Simulation summary

We ran GFN1-xTB (tight binding) on WTi2S2Se4 (P3m1, No. 156) ((0001)-plane biaxial strain: -2%) (remark: doubtful: it relaxed to a cell whose proportions differ from the given one's by over 8%) and found that its cell volume per atom is 17.9 Å^3/atom.

When ZrCuAl (P-62m) is calculated with PET-OMAD-S (machine-learned potential), the cell volume per atom is 16.2 Å^3/atom.

When NaCa2Ga4 (Immm, No. 71) ((100)-plane biaxial strain: -1.5%) is calculated with MACE-MPA-0 (machine-learned potential) (remark: doubtful: it relaxed to a cell whose proportions differ from the given one's by over 8%), the cell volume per atom is 23.5 Å^3/atom.

We ran PBEsol on BeMnS2 (I-42d, No. 122) and found that its cell volume per atom is 16.6 Å^3/atom.

When Na2IrF6 (P-31m) (at 5 GPa) is calculated with LDA (remark: doubtful: it relaxed to a cell whose proportions differ from the given one's by over 8%), the cell volume per atom is 11.4 Å^3/atom.

When 2H-zinc selenide is calculated with optB88-vdW, the cell volume per atom is 23.5 Å^3/atom. In the lab, ZnSe (P63mc) shows a volume of 22.39 Å³/atom (diffraction).

When InAl5As3P3 (P3m1, No. 156) is calculated with PBEsol, the cell volume per atom is 22.4 Å^3/atom.

When 4H-germanium (P6_3/mmc, No. 194) (+3% axial strain in the [0001] direction) is calculated with LAK, the cell volume per atom is 24.9 Å^3/atom. In the lab, unstrained Ge (Fd-3m) shows a volume of 22.64 Å³/atom (298 K, diffraction).

We ran r2SCAN on V2AlC MAX phase (P63/mmc) (-1.6% biaxial strain in the (11-20) plane) and found that its cell volume per atom is 11.6 Å^3/atom.

We ran LDA on MgZnO2 (Cm, No. 8) and found that its cell volume per atom is 11.6 Å^3/atom.

We ran r2SCAN+rVV10 on VSn2PtS8 (P2/m) (-1.2% uniaxial strain along [100]) and found that its cell volume per atom is 20.7 Å^3/atom.

When Ir7Ge2Si2 (P3m1, No. 156) is calculated with PBEsol, the cell volume per atom is 15.0 Å^3/atom.